First-principles data

## Mg2Mn3ScS8 (C2/m), neutral missing Mn atom (v_{Mn}), under Mn-rich growth conditions, 2a site at x = 0, y = 0, z = 0
r2SCAN results
defect formation energy (no ionic relaxation): 5.08 eV

## bilayer with HfS3 on top of BiITe
HSE06 with a spin-orbit shift results
calculated energy gap of the bottom layer: 0.974 eV
calculated energy gap of the top layer: 1.937 eV

## AlGeP (P3m1)
r2SCAN results
no: 3.160
refractive index nc (E ∥ c): 3.084

## NaV2Br8 (C2/m)
HSE06 results
maximum absolute local magnetic moment on V (atomic-sphere integration): 1.75 μ_B

## Fe0.75B0.18Co0.07 metallic glass
r2SCAN results
remark: a learned potential made the glass; the density missed its lab check
Young's modulus E: 155.391 GPa

## C8H11FeO5 (P2_1/m)
r2SCAN + SOC results
Fe orbital moment for magnetization along [0.24 0 1]: 0.016 μ_B
Fe orbital moment for magnetization along [1 0 0.08]: 0.014 μ_B

## Sc2IrAuC (P4/mmm), Au-197 Moessbauer spectrometry
r2SCAN results
nuclear quadrupole splitting of Au: -0.50 mm/s
Vzz at the Au nucleus: -4.75 ×10²¹ V/m²
electric field gradient asymmetry η at the gold nucleus: 0.00

## NiB(110) [Cmcm] on a CoAsS(010) [Pca2_1] substrate
r2SCAN+rVV10 results
remark: this method failed a lab check: work of separation
work of separation: 1.70 J m-2

## NbCoIr (P6_3/mmc), Ir-193 Moessbauer spectrometry
r2SCAN results
nuclear quadrupole splitting of Ir: -2.07 mm/s
Vzz at the Ir nucleus: -13.4 ×10²¹ V/m²
electric field gradient asymmetry η at the iridium nucleus: 0.00

## IrCu2 (C2/m), Ir-193 Moessbauer spectrometry
r2SCAN results
nuclear quadrupole splitting of Ir: 1.59 mm/s
Vzz at the Ir nucleus: 9.27 ×10²¹ V/m²
electric field gradient asymmetry η at the iridium nucleus: 0.83

## ordered AlSb0.125As0.875 (F-43m), Al-site Mg (Mg_{Al}), 16e site (0.13, 0.13, 0.13)
DD-RSH-CAM results
remark: further charges may be stable
(0/1-) thermodynamic transition level above the valence band edge: 0.52 eV
(0/1-) thermodynamic transition level below the conduction band edge: 1.28 eV

## Sr3CuN2 (C2/c)
r2SCAN results
N quadrupolar coupling magnitude: 0.883 MHz
highest-frequency N NQR line: 0.817 MHz

## AlVTe2O8 (P2_1/c), cell and ions relaxed in r2SCAN+rVV10
G0W0 and the Bethe-Salpeter equation, for the lowest exciton, which may be dark or indirect results
calculated optical (excitonic) gap: 3.57 eV
measured: band gap 2.9 eV (UV-vis diffuse reflectance)

## Rh(111)–SiO2(111) (α-cristobalite type) interface
r2SCAN+rVV10 results
vertical distance across the interface: 2.68 angstrom

## Cs2AgPtO4 (Amm2)
r2SCAN shifted to the HSE06 gap results
direct-transition absorption coefficient α(589 nm): 14 per μm

## V2MoO8(010) [Cmm2]/CsPbCl3(110) [Pm-3m] stack
r2SCAN+rVV10 with HSE06 band edges results
remark: this method missed its lab check
ΔEc (film relative to the substrate): -2.30 eV

## BaTaF7 (Pa-3), Ba-site La (La_{Ba}), 4b site (0.5, 0.5, 0.5), under growth conditions most favorable to the defect
r2SCAN with HSE06 band edges results
remark: further charges may be stable
energy of formation for net charge +1 with the electron chemical potential at the VBM: -5.94 eV

## Y2NiPtGa4 (Amm2)
r2SCAN results
Vzz at the Pt nucleus: 12.9 ×10²¹ V/m²
electric field gradient asymmetry η at the platinum nucleus: 0.21

## SrPtGa (P63/mmc)
r2SCAN results
Vzz at the Pt nucleus: 21.1 ×10²¹ V/m²
electric field gradient asymmetry η at the platinum nucleus: 0.00

## Ni7Rh2Cu2 (P-1)
r2SCAN + SOC results
magnetic anisotropy constant K: 0.21 MJ/m³
MAE: 0.018 meV per magnetic atom
μ₀H_a: 0.83 T
dimensionless magnetic hardness (κ): 0.81
theoretical maximum energy product: 81 kJ/m³

## Zr3AuS (Cmcm)
r2SCAN results
hyperbolic bandwidth: 0.00 eV

## SrScTiPt2 (I-4m2)
r2SCAN results
Vzz at the Pt nucleus: -25.3 ×10²¹ V/m²
electric field gradient asymmetry η at the platinum nucleus: 0.58

## ordered Ta0.5Nb0.5Pt (Cmmm)
r2SCAN results
Vzz at the Ta nucleus: 4.24 ×10²¹ V/m²
electric field gradient asymmetry η at the tantalum nucleus: 0.79
Ta quadrupolar coupling magnitude: 325 MHz
highest-frequency Ta NQR line: 64.9 MHz
electric field gradient asymmetry η at the niobium nucleus: 0.36

## Hf2IrPt5 (Pbam)
r2SCAN results
Ir quadrupolar coupling magnitude: 101 MHz
highest-frequency Ir NQR line: 52.1 MHz

## Rh2IrPt (Pmmm), Ir-193 Moessbauer spectrometry
r2SCAN results
nuclear quadrupole splitting of Ir: -0.11 mm/s
Vzz at the Ir nucleus: -0.62 ×10²¹ V/m²
electric field gradient asymmetry η at the iridium nucleus: 0.90

## α-vanadium pentoxide, O-site N (N_{O}), Wyckoff 4e, fractional coordinates (0.25, 0.57, 1.0), defect formation energy minimized over allowed chemical potentials
r2SCAN+rVV10 with HSE06 band edges results
energy of formation for net charge +2 with the electron chemical potential at the VBM: 0.16 eV

## C9H4OF4 (P1)
r2SCAN+rVV10 results
Bader partial charge averaged over H sites: 0.09 e

## Rb2TeCl6(111) [Fm-3m] on an InN(0001)A [P6_3mc] substrate
r2SCAN+rVV10 results
potential step due to the interface dipole: -0.36 eV

## LaAuS2 (Pnnm)
GW (G0W0 from r2SCAN) results
calculated energy gap: 2.7 eV

## WNiPt (Imm2)
r2SCAN results
Vzz at the W nucleus: -5.44 ×10²¹ V/m²
electric field gradient asymmetry η at the tungsten nucleus: 0.15

## LaAuZn3 (I4mm), Au-197 Moessbauer spectrometry
r2SCAN results
nuclear quadrupole splitting of Au: -0.72 mm/s
Vzz at the Au nucleus: -6.80 ×10²¹ V/m²
electric field gradient asymmetry η at the gold nucleus: 0.00

## LaAuGa4 (P2_1/m), Au-197 Moessbauer spectrometry
r2SCAN results
nuclear quadrupole splitting of Au: -0.12 mm/s